First-principles data

Task: estimate the r2SCAN result for AgAsIn2S2 in I-4m2.
Answer: lowest q = 0 optical phonon frequency ν_opt (minus sign if imaginary) 36.03 cm^-1

Task: estimate the LDA result for AlGaSSe in P3m1.
Answer: mean atomic volume 22.3 Å³/atom

Task: estimate the PBEsol result for zirconium monoxide in Fm-3m (using the ZrC cell parameters).
Answer: density of states within about 0.2 eV of the Fermi energy 0.525 states/eV per atom and mean Fermi velocity ⟨vF⟩ 7.141 10⁵ m/s

Q: What does r2SCAN+D3(BJ) give for S4Se2Sn3 in C2/m (uniaxial strain ε = -1.5% along [010])?
A: The strain-induced change in total energy is 2.048 meV atom⁻¹ and the uniaxial tensile stress (negative in compression) is -1.816 GPa.

Q: What does r2SCAN give for Cd5S3Te2 in I-4m2?
A: The theoretical lowest direct bandgap is 0.937 eV.

Q: What does HISS+SOC give for F5InKRb in Pmmm?
A: The theoretical energy band gap is 7.89 eV.

Task: estimate the r2SCAN+rVV10 result for Ni3Sn in I4/mmm (-1% biaxial strain in the (110) plane).
Answer: mean atomic volume 12.3 Å³/atom
In experiments on unstrained Ni3Sn (Fm-3m), the volume is 13.37 Å³/atom (diffraction).

Task: estimate the PBEsol result for Sc2O in I41/amd.
Answer: density of states within about 0.2 eV of the Fermi energy 0.759 states/eV per atom, orientationally averaged unscreened plasma frequency 2.969 eV, bare in-plane plasma frequency ωp,ab 2.665 eV, c-axis Drude plasma frequency 3.498 eV, ⟨ρλ⟩ (orientational average) 17.69 10⁻¹⁶ Ω m² and basal-plane ρλ 18.79 10⁻¹⁶ Ω m²